Simulation summary

DFT (r2SCAN) run on K2Zn6O7 in P42/mnm, -0.8% biaxial strain in the (001) plane finished: lattice constant a = 10.76 Å, lattice constant c = 3.355 Å, density = 4.980 g/cm³, mean distance to the nearest neighbour = 2.035 Å, shortest distance from Zn to its first shell of neighbours = 1.870 Å, longest distance from Zn to its first shell of neighbours = 2.023 Å
DFT-PBEsol run on PtCo2Ni in P3m1, -1.6% uniaxial strain along [1-100] finished: lattice constant a = 2.569 Å, lattice constant c = 8.164 Å, density = 13.08 g/cm³, mean distance to the nearest neighbour = 2.447 Å, shortest distance from Ni to its first shell of neighbours = 2.429 Å, longest distance from Ni to its first shell of neighbours = 2.661 Å
DFT-PBE run on InGa3Al2N6 in Cm finished: lattice constant a = 16.89 Å, lattice constant b = 3.236 Å, lattice constant c = 5.282 Å, density = 5.314 g/cm³, mean distance to the nearest neighbour = 1.940 Å, β of the conventional cell = 90.05 °
DFT-PBEsol run on MnSbS2Br in C2/m, spins ferromagnetic finished: lattice constant a = 12.40 Å, lattice constant b = 3.811 Å, lattice constant c = 9.295 Å, density = 4.851 g/cm³, mean distance to the nearest neighbour = 2.522 Å, β of the conventional cell = 91.56 °; vs experiment: MnSbS2Br (C2/m): a = 12.669, b = 3.851, c = 9.585 Å (diffraction, on the paper's own axes)